## W2C [Pbcn], -0.8% biaxial strain in the (001) plane
DFT (PBE) results
maximum first-shell bond length around carbon: 2.123 Å
ε$_⊥$ (normal to the (001) plane): 0.677 %

## Cr$_2$MnO$_4$ [#216]
SevenNet-0 (machine-learned potential) results
atomic volume: 11 Å³/atom
measured: Cr2MnO4 (Fd-3m): volume = 10.72 Å³/atom (diffraction)